DFT results

Calculations on TiWN (space group Cm) (-1.5% biaxial strain in the (001) plane) with DFT-PBEsol yield an atomic volume of 11.7 Å3/atom.
Calculations on ordered Al0.5In0.5N (space group R-3m) with rev-vdW-DF2 (remark: doubtful) yield an electron effective mass m* of 0.16 mₑ.
With DFT-PBE, we obtain for Ag1 Au2 Cu1 Sn2 (space group Cmcm) ((001) biaxial strain, ε = +2.4%) a unit-cell parameter a of 13.87 angstrom, a lattice constant b of 6.079 angstrom, a c-axis length of 5.785 angstrom, a calculated density of 10.93 g cm⁻³, an average nearest-neighbor distance ⟨dNN⟩ of 2.773 angstrom and a shortest Sn–neighbor distance in the first coordination shell of 2.814 angstrom.
Calculations on Pd (space group Fm-3m) with PW91 yield an atomic volume of 15.3 Å3/atom. Measurements on it find a volume of 14.75 Å³/atom (diffraction).
Calculations on ordered Mg0.25Zn0.75S (space group P3m1) ((0001) biaxial strain, ε = +1%) with MACE-MPA-0+D3(BJ) (machine-learned potential) yield a lowest zone-center optical phonon frequency (negative if imaginary) of 50.23 cm^-1.
With LAK, we obtain for Ge1 Li2 O6 Te1 (space group R3) a hole effective mass mh* harmonically averaged over directions of 2.112 mₑ.
With PET-MAD-S 1.6 (machine-learned potential), we obtain for Pb6 S5 Se1 (space group P-6m2) a lowest zone-center optical phonon frequency (negative if imaginary) of 20.56 cm^-1.
With GFN1-xTB (tight binding), we obtain for beta-Si3N4 (space group P63/m) (-1% uniaxial strain along [1-100]) an atomic volume of 11.3 Å3/atom. Experiment gives unstrained Si3N4 (P63/m) a volume of 10.39 Å³/atom (200 K, diffraction).
With DFT-PBEsol, we obtain for Cs1 Li1 Mo1 S4 (space group F-43m) a calculated Eg (direct) of 1.733 eV.
Calculations on Mg1 O1 with rigid-ion Morse (force field) yield an isotropic shear modulus μ (Hill approximation) of 101.0 GPa, an E_VRH of 252.5 GPa, a stiffness matrix element C11 of 295.4 GPa, a stiffness matrix element C12 of 105.1 GPa, a stiffness matrix element C44 of 105.1 GPa and a ν_VRH of 0.250. Experimentally, Mg1 O1 (Fm-3m) has a shear modulus of 128 GPa, a Young's modulus of 320 GPa (cubic), a C11 of 297.08 GPa (single crystal, 298 K), a C12 of 95 GPa (periclase, single crystal), a C44 of 148 GPa (single crystal, 293 K, ultrasonic) and a Poisson's ratio of 0.175 (cubic, 293 K, polycrystal average from single-crystal data).
Calculations on Pb2ZrNbO6 (space group R3m) with MACE-MPA-0 (machine-learned potential) yield a lowest zone-center optical phonon frequency (negative if imaginary) of 41.80 cm^-1.
With DFT-PBE, we obtain for an ultrathin sheet of Bi1 Sb3 Te6 an electron effective mass m* of 0.10 mₑ.
With DFT-PBE, we obtain for As2 O7 Zn2 (space group C2/m) (under uniaxial strain of -1% in the [010] direction) a calculated electronic band gap of 1.73 eV.
With DFT-PBEsol, we obtain for SiSn (space group Cm) (+2% biaxial strain in the (010) plane, other dimensions held) a DOS within ~0.2 eV of EF of 0.068 states/eV per atom, a ΔE vs. the undeformed cell of 8.825 meV/atom and an average of the two in-plane principal stresses (tension taken as positive) of 2.669 GPa.
With DFT-PBE, we obtain for L21 Ni2MgSn a K0 of 106 GPa.
With DFT-PBEsol, we obtain for ordered Sc0.5In0.5N (space group C2/m) ([001]–[010] shear strain: +1.5%) a low-frequency dielectric constant of 47.0.
Calculations on ordered Sn0.75Ge0.25O2 (space group Cmmm) with rigid-ion Morse (force field) yield an atomic volume of 11.3 Å3/atom.
Calculations on C1 Mo2 N3 Ru2 (space group P3m1) with DFT (LDA) (remark: doubtful: it includes the strain energy of another functional's geometry) yield a ΔEf of -0.01 eV per atom.
With DFT-PBE, we obtain for O4 Ti1 V1 (space group I-4m2) (under uniaxial strain of -1.2% in the [001] direction) a unit-cell parameter a of 3.784 angstrom, a c-axis length of 9.461 angstrom, a calculated density of 3.991 g cm⁻³, an average nearest-neighbor distance ⟨dNN⟩ of 1.931 angstrom, a shortest Ti–neighbor distance in the first coordination shell of 1.938 angstrom and a first-shell Ti bond distance (max.) of 2.016 angstrom.
Calculations on ordered NbReSe3.5Te0.5 (space group Pm) ((001) biaxial strain, ε = +1.5%) with PBE+D3(BJ) yield an atomic volume of 21.1 Å3/atom.
Calculations on MgTi2S2Se2 (space group C2/m) with SevenNet-0 (machine-learned potential) yield an isotropic shear modulus μ (Hill approximation) of 31.23 GPa and an E_VRH of 80.12 GPa.
With CHGNet 0.3.0 (machine-learned potential), we obtain for ordered Ta0.5Nb0.5SF2 (space group P4/mmm) an atomic volume of 20.5 Å3/atom.
Calculations on Cl1 O4 Tl1 (space group F-43m) with DFT-PBE yield a calculated Eg (direct) of 4.558 eV.
Calculations on rocksalt AgCl (P21/m symmetry prior to optimization) with MACE-MPA-0+D3(BJ) (machine-learned potential) yield an energy relative to the rock-salt phase of 0.00 meV/atom.